DFT results

We ran r²SCAN on Ca2Rh2CuSi3 [Amm2] (remark: metallic, and in good metals electrons carry most of the heat) and found that its ratio of bulk modulus to shear modulus is 1.74, its longitudinal elastic wave velocity (v_l) is 6.25 km/s, its transverse wave speed c_T is 3.56 km/s, its Debye velocity is 3.96 km/s, its θ_D is 453 K and its κ_min is 1.1 W/(m·K). We ran r²SCAN on PrRh₆Ge₄ [P6̄m2, hexagonal] (remark: metallic, and in good metals electrons carry most of the heat) and found that its ratio of bulk modulus to shear modulus is 2.29, its longitudinal elastic wave velocity (v_l) is 5.49 km/s, its transverse wave speed c_T is 2.88 km/s, its Debye velocity is 3.22 km/s, its θ_D is 384 K and its κ_min is 1.0 W/(m·K). When YAsSe [Pnma] is calculated with r²SCAN (remark: metallic, and in good metals electrons carry most of the heat), the ratio of bulk modulus to shear modulus is 1.51, the longitudinal elastic wave velocity (v_l) is 4.98 km/s, the transverse wave speed c_T is 2.95 km/s, the Debye velocity is 3.27 km/s, the θ_D is 345 K and the κ_min is 0.76 W/(m·K). We ran r²SCAN on Ca₂MgAl₂Si₃O₁₂ [P1̄, triclinic] and found that its ratio of bulk modulus to shear modulus is 1.64, its longitudinal elastic wave velocity (v_l) is 8.43 km/s, its transverse wave speed c_T is 4.89 km/s, its Debye velocity is 5.42 km/s, its θ_D is 732 K and its κ_min is 2.1 W/(m·K). When KCu₂(SO₄)₂(OH)₂ [C2/m, monoclinic] is calculated with r²SCAN, the ratio of bulk modulus to shear modulus is 1.75, the longitudinal elastic wave velocity (v_l) is 4.52 km/s, the transverse wave speed c_T is 2.57 km/s, the Debye velocity is 2.86 km/s, the θ_D is 378 K and the κ_min is 1.1 W/(m·K). When CaAu₆Zn₄ [P6̄m2, hexagonal] is calculated with r²SCAN (remark: metallic, and in good metals electrons carry most of the heat), the ratio of bulk modulus to shear modulus is 7.88, the longitudinal elastic wave velocity (v_l) is 3.16 km/s, the transverse wave speed c_T is 1.04 km/s, the Debye velocity is 1.19 km/s, the θ_D is 135 K and the κ_min is 0.43 W/(m·K). We ran r2SCAN+rVV10 on Ba₂Ag₃Se₂S₂ [I4/mmm, tetragonal] (remark: metallic, and in good metals electrons carry most of the heat) and found that its ratio of bulk modulus to shear modulus is 2.46, its longitudinal elastic wave velocity (v_l) is 3.57 km/s, its transverse wave speed c_T is 1.83 km/s, its Debye velocity is 2.05 km/s, its θ_D is 210 K and its κ_min is 0.48 W/(m·K). We ran r²SCAN on CaP₂S₆ [C2/c, monoclinic] and found that its ratio of bulk modulus to shear modulus is 2.33, its longitudinal elastic wave velocity (v_l) is 4.19 km/s, its transverse wave speed c_T is 2.19 km/s, its Debye velocity is 2.45 km/s, its θ_D is 253 K and its κ_min is 0.58 W/(m·K). We ran r²SCAN on Zn₂P₂S₇ [C2, monoclinic] and found that its ratio of bulk modulus to shear modulus is 1.57, its longitudinal elastic wave velocity (v_l) is 4.43 km/s, its transverse wave speed c_T is 2.60 km/s, its Debye velocity is 2.88 km/s, its θ_D is 308 K and its κ_min is 0.69 W/(m·K). We ran r²SCAN on Rh₂AuAl₈ [C2/m, monoclinic] (remark: metallic, and in good metals electrons carry most of the heat) and found that its ratio of bulk modulus to shear modulus is 2.24, its longitudinal elastic wave velocity (v_l) is 5.93 km/s, its transverse wave speed c_T is 3.14 km/s, its Debye velocity is 3.51 km/s, its θ_D is 420 K and its κ_min is 1.1 W/(m·K). We ran r²SCAN on CrTh₂N₃ [Immm, orthorhombic] (remark: metallic, and in good metals electrons carry most of the heat) and found that its ratio of bulk modulus to shear modulus is 1.72, its longitudinal elastic wave velocity (v_l) is 5.78 km/s, its transverse wave speed c_T is 3.31 km/s, its Debye velocity is 3.67 km/s, its θ_D is 447 K and its κ_min is 1.2 W/(m·K). When Mg₄Ag₃Au [R3̄m, rhombohedral] is calculated with r²SCAN (remark: metallic, and in good metals electrons carry most of the heat), the ratio of bulk modulus to shear modulus is 2.29, the longitudinal elastic wave velocity (v_l) is 4.09 km/s, the transverse wave speed c_T is 2.15 km/s, the Debye velocity is 2.40 km/s, the θ_D is 274 K and the κ_min is 0.68 W/(m·K). We ran r²SCAN on VW₃Mo₂ [Cmmm, orthorhombic] (remark: metallic, and in good metals electrons carry most of the heat) and found that its ratio of bulk modulus to shear modulus is 2.15, its longitudinal elastic wave velocity (v_l) is 5.67 km/s, its transverse wave speed c_T is 3.04 km/s, its Debye velocity is 3.39 km/s, its θ_D is 406 K and its κ_min is 1.1 W/(m·K). We ran r²SCAN on MgPtAu₆ [I4/mmm, tetragonal] (remark: metallic, and in good metals electrons carry most of the heat) and found that its ratio of bulk modulus to shear modulus is 5.30, its longitudinal elastic wave velocity (v_l) is 3.29 km/s, its transverse wave speed c_T is 1.28 km/s, its Debye velocity is 1.45 km/s, its θ_D is 168 K and its κ_min is 0.49 W/(m·K). When V₅Cr₄Ga [P4/mmm, tetragonal] is calculated with r²SCAN (remark: metallic, and in good metals electrons carry most of the heat), the ratio of bulk modulus to shear modulus is 2.09, the longitudinal elastic wave velocity (v_l) is 5.48 km/s, the transverse wave speed c_T is 2.96 km/s, the Debye velocity is 3.31 km/s, the θ_D is 418 K and the κ_min is 1.1 W/(m·K). We ran r2SCAN+rVV10 on SrAs₃ [C2/m, monoclinic] and found that its ratio of bulk modulus to shear modulus is 1.69, its longitudinal elastic wave velocity (v_l) is 3.97 km/s, its transverse wave speed c_T is 2.28 km/s, its Debye velocity is 2.53 km/s, its θ_D is 258 K and its κ_min is 0.56 W/(m·K). When SrLa₅Sb₆ [C2/m, monoclinic] is calculated with r2SCAN+rVV10 (remark: metallic, and in good metals electrons carry most of the heat), the ratio of bulk modulus to shear modulus is 2.11, the longitudinal elastic wave velocity (v_l) is 3.80 km/s, the transverse wave speed c_T is 2.05 km/s, the Debye velocity is 2.29 km/s, the θ_D is 208 K and the κ_min is 0.41 W/(m·K). We ran r2SCAN+rVV10 on Ba3In4Bi2 [C2/m] (remark: metallic, and in good metals electrons carry most of the heat) and found that its ratio of bulk modulus to shear modulus is 1.86, its longitudinal elastic wave velocity (v_l) is 2.86 km/s, its transverse wave speed c_T is 1.60 km/s, its Debye velocity is 1.78 km/s, its θ_D is 162 K and its κ_min is 0.32 W/(m·K). We ran r2SCAN+U on FeP3O9 [Cc] and found that its ratio of bulk modulus to shear modulus is 1.16, its longitudinal elastic wave velocity (v_l) is 6.34 km/s, its transverse wave speed c_T is 4.01 km/s, its Debye velocity is 4.42 km/s, its θ_D is 570 K and its κ_min is 1.5 W/(m·K). We ran r²SCAN on YMg₅Rh₆ [Cmmm, orthorhombic] (remark: metallic, and in good metals electrons carry most of the heat) and found that its ratio of bulk modulus to shear modulus is 2.04, its longitudinal elastic wave velocity (v_l) is 5.28 km/s, its transverse wave speed c_T is 2.87 km/s, its Debye velocity is 3.21 km/s, its θ_D is 382 K and its κ_min is 0.98 W/(m·K). In the lab, RuO2 (P42/mnm) shows a Debye temperature of 544 K (single crystal, calorimetric, T^3 term of specific heat down to 2 K). We ran r²SCAN on RuO2 [Pbcn] and found that its ratio of bulk modulus to shear modulus is 2.54, its longitudinal elastic wave velocity (v_l) is 7.34 km/s, its transverse wave speed c_T is 3.73 km/s, its Debye velocity is 4.18 km/s, its θ_D is 571 K and its κ_min is 1.7 W/(m·K). We ran r²SCAN on V₆AuAl₅ [Immm, orthorhombic] (remark: metallic, and in good metals electrons carry most of the heat) and found that its ratio of bulk modulus to shear modulus is 1.40, its longitudinal elastic wave velocity (v_l) is 6.40 km/s, its transverse wave speed c_T is 3.87 km/s, its Debye velocity is 4.28 km/s, its θ_D is 519 K and its κ_min is 1.3 W/(m·K). When Y4PdCu2Zn [R-3m] is calculated with r²SCAN (remark: metallic, and in good metals electrons carry most of the heat), the ratio of bulk modulus to shear modulus is 2.13, the longitudinal elastic wave velocity (v_l) is 4.44 km/s, the transverse wave speed c_T is 2.38 km/s, the Debye velocity is 2.66 km/s, the θ_D is 285 K and the κ_min is 0.66 W/(m·K). We ran r²SCAN on HfNi₂Al₅ [I4/mmm, tetragonal] (remark: metallic, and in good metals electrons carry most of the heat) and found that its ratio of bulk modulus to shear modulus is 1.42, its longitudinal elastic wave velocity (v_l) is 6.46 km/s, its transverse wave speed c_T is 3.89 km/s, its Debye velocity is 4.30 km/s, its θ_D is 528 K and its κ_min is 1.3 W/(m·K). When TaNb2Sb [Ama2] is calculated with r²SCAN (remark: metallic, and in good metals electrons carry most of the heat), the ratio of bulk modulus to shear modulus is 2.08, the longitudinal elastic wave velocity (v_l) is 5.27 km/s, the transverse wave speed c_T is 2.86 km/s, the Debye velocity is 3.19 km/s, the θ_D is 360 K and the κ_min is 0.88 W/(m·K). We ran r²SCAN on LaRh6As4 [P-6m2] (remark: metallic, and in good metals electrons carry most of the heat) and found that its ratio of bulk modulus to shear modulus is 3.22, its longitudinal elastic wave velocity (v_l) is 5.14 km/s, its transverse wave speed c_T is 2.41 km/s, its Debye velocity is 2.71 km/s, its θ_D is 321 K and its κ_min is 0.87 W/(m·K). We ran r²SCAN on Zn₇Ga₂ [P3̄1m, trigonal] (remark: metallic, and in good metals electrons carry most of the heat) and found that its ratio of bulk modulus to shear modulus is 6.79, its longitudinal elastic wave velocity (v_l) is 3.60 km/s, its transverse wave speed c_T is 1.26 km/s, its Debye velocity is 1.44 km/s, its θ_D is 173 K and its κ_min is 0.56 W/(m·K). Measurements on Ga2O3 (C2/m) find a Debye temperature of 738 K. When corundum-type Ga₂O₃ is calculated with r²SCAN, the ratio of bulk modulus to shear modulus is 2.27, the longitudinal elastic wave velocity (v_l) is 7.60 km/s, the transverse wave speed c_T is 4.01 km/s, the Debye velocity is 4.48 km/s, the θ_D is 627 K and the κ_min is 1.9 W/(m·K). When C11H10N2O2S2 [P-1] is calculated with r2SCAN+rVV10, the ratio of bulk modulus to shear modulus is 2.66, the longitudinal elastic wave velocity (v_l) is 3.54 km/s, the transverse wave speed c_T is 1.77 km/s, the Debye velocity is 1.98 km/s, the θ_D is 274 K and the κ_min is 0.85 W/(m·K). When BaNb₈O₁₄ [Pbam, orthorhombic] is calculated with r²SCAN, the ratio of bulk modulus to shear modulus is 1.70, the longitudinal elastic wave velocity (v_l) is 7.32 km/s, the transverse wave speed c_T is 4.20 km/s, the Debye velocity is 4.67 km/s, the θ_D is 599 K and the κ_min is 1.6 W/(m·K). We ran r²SCAN on ordered In₀.₅Al₀.₅P [I4̄2d, tetragonal] and found that its ratio of bulk modulus to shear modulus is 1.87, its longitudinal elastic wave velocity (v_l) is 6.07 km/s, its transverse wave speed c_T is 3.39 km/s, its Debye velocity is 3.77 km/s, its θ_D is 396 K and its κ_min is 0.89 W/(m·K). We ran r²SCAN on Mg₂MnVN₄ [Pmn2₁, orthorhombic] (remark: metallic, and in good metals electrons carry most of the heat) and found that its ratio of bulk modulus to shear modulus is 2.88, its longitudinal elastic wave velocity (v_l) is 7.29 km/s, its transverse wave speed c_T is 3.55 km/s, its Debye velocity is 3.99 km/s, its θ_D is 522 K and its κ_min is 1.5 W/(m·K).